VNi [P4/mmm]
functional: PBEsol+DMFT at 600 K with a fixed double counting
percentage of magnetic-ion-derived states at the poorer edge of the DMFT gap Eg, reported as 0 if Eg is zero or set by a wide band: 0.00 %

MnFeAl12 [Amm2]
functional: r2SCAN+DMFT at 600 K with a fixed double counting, paramagnetic
DMFT spectral gap in the paramagnetic state: 0.0 eV
DMFT mass enhancement: 1.13
DMFT Sommerfeld coefficient Cel/T per formula unit: 10.1 mJ/(mol K²)
equal-time local moment from DMFT: 1.832 μB
long-time local moment from DMFT: 0.18 μB

sodium orthotellurate [P2_1/c]
functional: diffusion Monte Carlo on cohesion (with LDA's fixed nodes, against r2SCAN)
cohesive energy correction ΔE_coh from diffusion quantum Monte Carlo: -0.08 eV per atom

TlPaO3 [Fd-3m]
functional: HSE06
calculated minimum direct band gap: 2.25 eV

K5Te3 [I4/m]
functional: r2SCAN
atomic volume: 38.1 Å3/atom
observed: volume 38.71 Å³/atom (diffraction)

CdI2-type magnesium iodide
functional: HSE06
calculated electronic band gap: 4.46 eV

ordered PbSe0.5S0.5 [R-3m]
functional: r2SCAN+rVV10
bulk elastic modulus: 57 GPa

zinc-blende aluminum antimonide
functional: diffusion Monte Carlo on cohesion (with LDA's fixed nodes)
cohesive energy E_coh from diffusion quantum Monte Carlo: 3.36 eV per atom
observed: cohesive energy 165 kcal/mol (zincblende)

Ag3Sb [Pmmn], (012) slab
functional: r2SCAN
γ_surf: 0.56 J/m²

Sc3SiN2 [P6_3/mmc], (10-10) slab
functional: r2SCAN
γ_surf: 1.38 J/m²

juangodoyite Na2Cu(CO3)2 [P21/c]
functional: r2SCAN
mass density: 3.01 g/cm^3
signed distance to the hull of all other phases (positive above): -33 meV per atom
crystal binding energy relative to isolated atoms: 5.07 eV per atom
observed: density 2.984 g/cm³ (juangodoyite, powder, calculated from X-ray cell)

NaV2O4 [C2/c]
functional: r2SCAN+DMFT on the frontier bands at 600 K, paramagnetic
calculated paramagnetic-state energy gap from dynamical mean-field theory applied to the frontier bands: 0.0 eV
long-lived μ_loc (DMFT, frontier bands): 1.3 μB